How well do first-principles methods describe TbRhGe (Pnma)?

Volume. Calculations give 18.75 Å³/atom with r²SCAN. Measurements give 18.94 Å³/atom (diffraction).